Computed values

Task: estimate the PET-OMAD-S (machine-learned potential) result for tetragonal ordered Ba0.5Sr0.5Al4 in #123 (m/n superlattice, m = 1, n = 1).
Answer: isotropic shear modulus μ (Hill approximation) 20.03 GPa and Young's modulus (Voigt–Reuss–Hill average) 53.11 GPa

Task: estimate the PBE+D3 result for a sheet of InTe (two layers, parallel, Te over Te).
Answer: E_vac − E_CBM 3.96 eV

Task: estimate the LDA result for orthorhombic Ga4P3N in #38.
Answer: average volume per atom 17.3 Å3/atom

Task: estimate the PBEsol result for tetragonal PtNiFe6 in #123 (m/n superlattice, m = 1, n = 1).
Answer: enthalpy of formation 0.01 eV per atom

Q: What does LDA give for face-centered cubic Cu?
A: The density of states within about 0.4 eV of the Fermi energy is 0.288 states/eV per atom.

Task: estimate the PBEsol result for orthorhombic CrNbTa2P4 in #25 (m/n superlattice, m = 1, n = 1) (remark: doubtful: it includes the strain energy of another functional's geometry).
Answer: enthalpy of formation -0.87 eV per atom

Q: What does PBE+D3(BJ) give for a 2D form of Zn2AsBr (bilayer, parallel stacking, Br over Zn)?
A: The a is 4.122 angstrom, the average nearest-neighbor distance is 2.446 angstrom, the separation of the outermost nuclei along the surface normal is 10.43 angstrom and the vertical separation of the two layer centers is 6.814 angstrom.

Task: estimate the PBEsol result for hexagonal Li2NaRbSe4 in #187 (m/n superlattice, m = 1, n = 1).
Answer: m_h* (harmonic average over directions) 0.830 m_e

Experimentally, Cd0.5Hg0.5O (C2/m) has a volume of 15.04 Å³/atom (diffraction).
Q: What does PET-OMat-S (machine-learned potential) give for tetragonal ordered Cd0.5Hg0.5O in #129 (m/n superlattice, m = 4, n = 4)?
A: The average volume per atom is 14.4 Å3/atom.

Q: What does r²SCAN give for a 2D form of ordered In0.5Ga0.5S (remark: doubtful)?
A: The E_vac − E_CBM is 4.35 eV.

In the lab, CrN (Fm-3m) shows a volume of 8.92 Å³/atom (diffraction).
Task: estimate the MACE-MPA-0 (machine-learned potential) result for cubic CrN (remark: not the ground state).
Answer: average volume per atom 8.7 Å3/atom

Task: estimate the PBE result for monoclinic Co2PtIrSi4 in #6 (m/n superlattice, m = 1, n = 1).
Answer: avg. distance from Pt to its 10 NNs 2.646 angstrom and avg. distance from Ir to its 10 NNs 2.626 angstrom

Q: What does PBEsol give for tetragonal CdZnMg2Te4 in #115 (m/n superlattice, m = 3, n = 3)?
A: The average volume per atom is 32.2 Å3/atom.

Q: What does r²SCAN give for monoclinic CuAu3Sb4 in #10?
A: The density ρ is 10.47 g/cm³, the average nearest-neighbor distance is 2.755 angstrom, the a is 5.479 angstrom, the unit-cell edge length b is 4.351 angstrom, the lattice constant c is 7.594 angstrom and the conventional unit-cell parameter β is 91.44 deg.

Task: estimate the PBE result for a 2D form of ordered In0.5Ga0.5O (bilayer, 180° twist, O on top of In) (remark: doubtful).
Answer: density of states within about 0.2 eV of the Fermi energy 0.091 states/eV per atom

Task: estimate the PBE+D3(BJ) result for a sheet of TaSSe (two layers, parallel, Se over S).
Answer: density of states within about 0.2 eV of the Fermi energy 0.797 states/eV per atom and interlayer binding energy of the bilayer 0.376 J/m^2

Q: What does TPSS give for BaSrZrSnO6 in Pmm2 (2 + 2 superlattice) (remark: doubtful)?
A: The average electron effective mass is 0.41 m_e.

Task: estimate the r2SCAN+D3(BJ) result for trigonal GeSSe in #156.
Answer: enthalpy of formation -0.25 eV per atom

Q: What does optB88-vdW give for a 2D form of BiSnSbTe4 (parallel-stacked bilayer with Te directly above non-interfacial Te) (remark: doubtful)?
A: The E_vac − E_VBM is 5.18 eV.

Task: estimate the PBEsol result for orthorhombic VHfLi2 in #47.
Answer: density ρ 6.105 g/cm³, average nearest-neighbor distance 2.600 angstrom, a 2.998 angstrom, unit-cell edge length b 4.249 angstrom, lattice constant c 5.196 angstrom and avg. distance from V to its 12 NNs 2.925 angstrom

Q: What does LDA give for cubic Rh in #225?
A: The density of states within about 0.4 eV of the Fermi energy is 1.292 states/eV per atom.

Q: What does PBEsol give for trigonal Ga2Ag2SeSTe2 in #156 (m/n superlattice, m = 2, n = 2)?
A: The density ρ is 7.047 g/cm³, the average nearest-neighbor distance is 2.714 angstrom, the a is 3.776 angstrom, the lattice constant c is 27.54 angstrom, the avg. distance from Se to its 6 NNs is 2.724 angstrom and the avg. distance from S to its 6 NNs is 2.657 angstrom.

Task: estimate the PBE result for TaSnSe2S2 in Pm (1 + 1 superlattice) (remark: doubtful: it includes the strain energy of another functional's geometry).
Answer: enthalpy of formation -0.60 eV per atom

Task: estimate the Stillinger-Weber (force field) result for trigonal HgZnCd2S2Se2 in #156 (m/n superlattice, m = 3, n = 3).
Answer: isotropic shear modulus μ (Hill approximation) 32.82 GPa, Young's modulus (Voigt–Reuss–Hill average) 83.88 GPa, Hill-averaged Poisson ratio 0.278, longitudinal sound velocity v_l (polycrystalline) 4.253 km/s, isotropic aggregate V_S 2.359 km/s and Debye temperature from elastic constants 267.2 K

Q: What does LDA give for a 2D form of Ti2Te2P (bilayer, 180° twist, Te on top of P)?
A: The density of states within about 0.2 eV of the Fermi energy is 0.475 states/eV per atom.

Q: What does optB86b-vdW give for a 2D form of BiSbSeTe2 (bilayer, 180° twist, Te on top of Se) (remark: doubtful)?
A: The E_vac − E_CBM is 4.52 eV.

Q: What does GW (G0W0@PBE) give for monoclinic AlGaAsP in #6 (m/n superlattice, m = 1, n = 1)?
A: The calculated electronic band gap is 1.95 eV.

Q: What does PET-OMAD-S (machine-learned potential) give for BaSrPt2As2 in P-3m1 (3 + 3 superlattice)?
A: The enthalpy of formation is -0.96 eV per atom.

Q: What does PBE+D3(BJ) give for a 2D form of MoSe2 (180°-twisted bilayer with Se in the hollow position)?
A: The calculated lowest direct bandgap is 1.528 eV.

Task: estimate the SevenNet-l3i5 (machine-learned potential) result for orthorhombic CoMnLa2SiGe in #25 (m/n superlattice, m = 1, n = 1).
Answer: isotropic shear modulus μ (Hill approximation) 21.33 GPa, Young's modulus (Voigt–Reuss–Hill average) 56.91 GPa and Γ-point frequency of the computational cell's topmost phonon branch 313.2 1/cm

Task: estimate the BLYP result for rhombohedral AlLaO3 in #167.
Answer: m_h* (harmonic average over directions) 1.671 m_e

Measurements on Ga0.5In0.5P (alloy, F-43m) find an electron mass of 0.092 m_e (film, optically detected cyclotron resonance).
Task: estimate the MS2 result for CuAu-ordered Ga0.5In0.5P in #115.
Answer: average electron effective mass 0.10 m_e